When CrB-type niobium monoboride is calculated with BEEF-vdW, the computed electronic band gap is 0.00 eV. In the lab, it shows a band gap of 0 eV (B_f, a metal, no gap).
When potassium sulfite in P-3m1 is calculated with an optimally tuned hybrid, the computed electronic band gap is 8.56 eV.
We ran PBE+U on the magnesium nickel iron oxide Mg2NiFeO4 in Cc and found that its computed electronic band gap is 2.30 eV.
We ran r2SCAN on the copper zinc oxide Cu5Zn2O8 in Immm and found that its computed electronic band gap is 0.00 eV.
We ran r2SCANh on the potassium neodymium copper sulfide KNd2CuS4 in Cmcm (remark: 4f levels left out) and found that its computed electronic band gap is 1.71 eV.
We ran r2SCAN+rVV10 on the cesium lead cadmium telluride Cs2PbCdTe4 in I-42m and found that its computed electronic band gap is 0.36 eV.
We ran r2SCAN+rVV10 on Zn2NCl in P-4m2 and found that its computed electronic band gap is 1.39 eV. Experimentally, Zn2NCl (Pna21) has a band gap of 3.21 eV.
When Ra2YBiO6 in Fm-3m is calculated with HSE06, the computed electronic band gap is 3.65 eV.
When TaRbB2O6 in Pmn21 is calculated with r2SCAN, the computed electronic band gap is 4.13 eV.
We ran HSE06 on antimony trioxide in Fd-3m and found that its computed electronic band gap is 4.33 eV. Experimentally, Sb2O3 (Fd-3m) has a band gap of 4.2 eV (senarmontite).
When Pd2SeI2 in I41/amd is calculated with r2SCAN, the computed electronic band gap is 0.71 eV.
We ran HSE06 on ordered GaAs0.5P0.5 in P3m1 and found that its computed electronic band gap is 1.61 eV. As measured, GaAs0.5P0.5 (alloy, F-43m) has a band gap of 2.05 eV.